Crystal	Space group	System	Functional	Remark	Result	experimental value
PdGeS2Se	C2/m	-0.75% biaxial strain in the (010) plane	r2SCAN+rVV10	-	harmonic average of the effective mass of holes over crystal directions 1.371 m0; strain energy 0.479 meV/atom; average of the two in-plane principal stresses (tension taken as positive) -0.358 GPa	-
tetragonal Nb4AlSn	I422	-	HSE06	-	theoretical E_g 0.00 eV	-
Ti2Pt2S6TeSe	P1	-	rVV10	-	V/N 20.9 Å^3/atom	-
tetragonal SrY3Mg4	P4/mmm	fixed SrCa3Mg4 cell	PBEsol+SOC	-	D(E) averaged from about 0.2 eV below to about 0.2 eV above E_F 1.241 states/eV per atom	-
orthorhombic GeSb2S2Te2	Imm2	-	r²SCAN	-	E_f -0.07 eV atom⁻¹	-
wurtzite-stannite Cu2CdGeS4	-	uniaxially strained by -0.8% along [001]	PBEsol	-	harmonic average of the effective mass of holes over crystal directions 0.327 m0; strain energy 0.502 meV/atom; uniaxial tensile stress (negative in compression) -0.957 GPa	-
rhombohedral B5PAs4	R3m	-	SevenNet-l3i5 (machine-learned potential)	-	E_f -0.11 eV atom⁻¹	-
trigonal CaSmPd2As2	P-3m1	-	PBEsol	-	theoretical density 7.375 g/cc; ⟨d_NN⟩ 2.676 Å; length of lattice vector a 4.246 Å; c-axis length 7.975 Å; average Sm-site bond length (12 nearest neighbors) 3.156 Å	-
hexagonal KVSe2	P63/mmc	fixed KNbSe2 cell	LDA	-	modulus of rigidity (Hill average) 35.88 GPa; isotropic Young's modulus in the Voigt–Reuss–Hill (VRH) scheme 86.16 GPa; elastic stiffness coefficient c11 95.91 GPa; elastic stiffness coefficient c12 29.20 GPa; elastic stiffness coefficient c13 16.99 GPa	-
tetragonal MgCdCo2Ni2In2	P-4m2	at a pressure of 4 GPa	HSE06	-	theoretical E_g 0.00 eV	-
tetragonal TaAsSe	P4/nmm	-	HSE06	-	D(E) averaged from about 0.2 eV below to about 0.2 eV above E_F 0.435 states/eV per atom	-
cubic CrCl3	Pm-3m	-	LDA+SOC	-	net spin moment 0.76 μ_B/atom	CrCl3 (rhombohedral low-temperature phase, R-3): saturation moment per atom 0.75 μB (in a saturating field, 2 K, magnetization)
hexagonal Ba5Ga6	P-6m2	-	HSE06	-	elastic stiffness coefficient c33 56.39 GPa; elastic stiffness coefficient c44 17.24 GPa; ν_VRH 0.223; polycrystalline P-wave velocity 3.213 km s⁻¹; isotropic aggregate V_S 1.920 km s⁻¹; Debye temperature from elastic wave velocities 201.0 K	-
monoclinic Cr5Al	C2/m	-	BEEF-vdW	-	D(E) averaged from about 0.2 eV below to about 0.2 eV above E_F 0.720 states/eV per atom	-
orthorhombic LiTaS3	Pnma	biaxially strained by +1% in the (010) plane	GW (G₀W₀@r2SCAN)	-	theoretical E_g 1.59 eV	-
orthorhombic AuPbBi	Fddd	-	MACE-MPA-0 (machine-learned potential)	-	Debye temperature from elastic wave velocities 93.78 K	-
L12 ZrIr3	Pm-3m	at 2 GPa	LDA	-	D(E) averaged from about 0.2 eV below to about 0.2 eV above E_F 0.663 states/eV per atom; average Fermi velocity 5.416 10⁵ m/s; modulus of rigidity (Hill average) 176.4 GPa; isotropic Young's modulus in the Voigt–Reuss–Hill (VRH) scheme 447.7 GPa; elastic stiffness coefficient c11 477.7 GPa; elastic stiffness coefficient c12 245.4 GPa	-
Sr4Al5Sn	Amm2	on the lattice of Sr4Al5Ga	r²SCAN	-	Debye temperature from elastic wave velocities 303.5 K	-
monoclinic Ti4Mo3	C2/m	biaxially strained by +1.5% in the (100) plane	PBEsol	-	strain energy 4.138 meV/atom; average of the two in-plane principal stresses (tension taken as positive) 2.965 GPa	-
triclinic C24H16F4I2N2	P-1	-	rVV10	doubtful	harmonic average of the effective mass of holes over crystal directions 3.191 m0	-
monoclinic CCl3F3Si	C2/m	at a pressure of 3 GPa	HSE06+D3	-	length of lattice vector a 11.21 Å; lattice parameter b 8.753 Å; c-axis length 5.782 Å; theoretical density 2.385 g/cc; ⟨d_NN⟩ 1.660 Å; shortest bond length from Cl to its first coordination sphere 1.994 Å	CCl3F3Si (C2/m): a = 11.644, b = 9.383, c = 6.227 Å (single crystal, single-crystal X-ray diffraction, on the paper's own axes)
trigonal Hf3TiBi2As2	P3m1	-	vdW-DF3-opt1	-	D(E) averaged from about 0.4 eV below to about 0.4 eV above E_F 0.382 states/eV per atom	-
triclinic K2SnHfSe4	P-1	-	r²SCAN	-	energy measured from that of the P2/m ordering with an unlike-pair fraction of 46% 141.9 meV/atom	-
cubic Ti2Pt6B	Fm-3m	-	WC	-	net spin moment 0.25 μ_B/atom	-